Simulation summary

At the GGA-PBEsol level, AuGeP [R3m] (remark: doubtful) shows an orientationally averaged electronic relative permittivity εr,∞ of 13.92 and a zero-frequency electronic refractive index (directional average) of 3.731.
According to GGA-PBEsol, hexagonal BaPdO3 [P63/mmc, hexagonal] has an orientationally averaged electronic relative permittivity εr,∞ of 5.810 and a zero-frequency electronic refractive index (directional average) of 2.410.
At the GAM level, tetragonal Be2CuGaTe4 [I-42m, tetragonal] shows an orientationally averaged electronic relative permittivity εr,∞ of 9.356 and a zero-frequency electronic refractive index (directional average) of 3.059.
According to r²SCAN, monoclinic YAgSn2S4 [P2/m, monoclinic] (+2% strain applied along the [001] axis) (remark: doubtful) has an orientationally averaged electronic relative permittivity εr,∞ of 11.03 and a zero-frequency electronic refractive index (directional average) of 3.321.
According to GGA-PBEsol, LiN3 [C2/m] has an orientationally averaged electronic relative permittivity εr,∞ of 2.923 and a zero-frequency electronic refractive index (directional average) of 1.710.
At the GGA-PBEsol level, cubic Tl3VS4 [I-43m, cubic] shows an orientationally averaged electronic relative permittivity εr,∞ of 8.558, a zero-frequency electronic refractive index (directional average) of 2.925 and a signed birefringence (nε − nω) of 0.000.
At the GGA-PBEsol level, tetragonal AlB2P2As [I-4m2, tetragonal] (remark: doubtful) shows an orientationally averaged electronic relative permittivity εr,∞ of 10.41 and a zero-frequency electronic refractive index (directional average) of 3.227.
According to r²SCAN, monoclinic YLuNb2O8 [C2, monoclinic] has an orientationally averaged electronic relative permittivity εr,∞ of 4.543 and a zero-frequency electronic refractive index (directional average) of 2.131.
At the r²SCAN+D3(BJ) level, monoclinic Ba2Bi2O2S3 [C2/m, monoclinic] ((100) biaxial strain, ε = -0.75%) shows an orientationally averaged electronic relative permittivity εr,∞ of 6.837 and a zero-frequency electronic refractive index (directional average) of 2.615.
At the EV93 level, monoclinic K2CaCl4 [C2/m, monoclinic] ((010) biaxial strain, ε = -1%) shows an orientationally averaged electronic relative permittivity εr,∞ of 2.447 and a zero-frequency electronic refractive index (directional average) of 1.564.
According to GGA-PBEsol, monoclinic Ca3PBrI2 [Pm, monoclinic] (remark: doubtful: it relaxed to a cell whose proportions differ from the given one's by over 8%) has an orientationally averaged electronic relative permittivity εr,∞ of 4.122 and a zero-frequency electronic refractive index (directional average) of 2.030.
According to HLE16, BiCuO2 [P63/mmc] has an orientationally averaged electronic relative permittivity εr,∞ of 4.770 and a zero-frequency electronic refractive index (directional average) of 2.184.
According to HLE16, cubic Sr2Pb [Fm-3m, cubic] (remark: doubtful) has an orientationally averaged electronic relative permittivity εr,∞ of 10.27 and a zero-frequency electronic refractive index (directional average) of 3.204.
In experiments on unstrained MgSiP2 (I-42d), the electronic permittivity is 7.423 (single crystal, in the basal plane, ellipsometry). According to r²SCAN+D3(BJ), chalcopyrite MgSiP2 [I-42d, tetragonal] (uniaxial ε_[110] = +2%, ε⊥ = 0) has an orientationally averaged electronic relative permittivity εr,∞ of 7.745 and a zero-frequency electronic refractive index (directional average) of 2.783.
At the LDA level, orthorhombic ordered Al2S2Te0.5Se0.5 [Imm2, orthorhombic] shows an orientationally averaged electronic relative permittivity εr,∞ of 5.591 and a zero-frequency electronic refractive index (directional average) of 2.365.
According to r²SCAN, tetragonal MgCu2HfTe4 [I-42m, tetragonal] ((001) biaxial strain, ε = -1%) (remark: doubtful) has an orientationally averaged electronic relative permittivity εr,∞ of 8.716 and a zero-frequency electronic refractive index (directional average) of 2.952.
According to EV93, monoclinic RbKS5 [Cm, monoclinic] (at the lattice parameters of RbKSe5) has an orientationally averaged electronic relative permittivity εr,∞ of 4.078 and a zero-frequency electronic refractive index (directional average) of 2.019.
According to GGA-PBEsol, tetragonal RbKAgNbO4 [I-4, tetragonal] has an orientationally averaged electronic relative permittivity εr,∞ of 3.313, a zero-frequency electronic refractive index (directional average) of 1.820 and a signed birefringence (nε − nω) of 0.060.
At the r²SCAN level, pyrochlore Lu2Ti2O7 [Fd-3m, cubic] ((001) biaxial strain, ε = -0.5%) shows an orientationally averaged electronic relative permittivity εr,∞ of 5.473, a zero-frequency electronic refractive index (directional average) of 2.340 and a signed birefringence (nε − nω) of 0.008.
At the r²SCAN+D3(BJ)-ATM level, orthorhombic ordered In0.75Al0.25P0.75As0.25 [Amm2, orthorhombic] ((010) biaxial strain, ε = +1.2%) (remark: doubtful) shows an orientationally averaged electronic relative permittivity εr,∞ of 9.400 and a zero-frequency electronic refractive index (directional average) of 3.066.
At the GGA-PBEsol level, orthorhombic KNa2H2F [Amm2, orthorhombic] shows an orientationally averaged electronic relative permittivity εr,∞ of 2.686 and a zero-frequency electronic refractive index (directional average) of 1.639.
According to r²SCAN, cubic CaTiF6 [Fm-3m, cubic] (-1% strain applied along the [110] axis) has an orientationally averaged electronic relative permittivity εr,∞ of 2.051 and a zero-frequency electronic refractive index (directional average) of 1.432.
According to GGA-PBEsol, monoclinic AlGa3CO4 [Cc, monoclinic] has an orientationally averaged electronic relative permittivity εr,∞ of 3.874 and a zero-frequency electronic refractive index (directional average) of 1.968.
According to r²SCAN, monoclinic PbCd4Te2Se3 [Cm, monoclinic] has an orientationally averaged electronic relative permittivity εr,∞ of 7.213 and a zero-frequency electronic refractive index (directional average) of 2.686.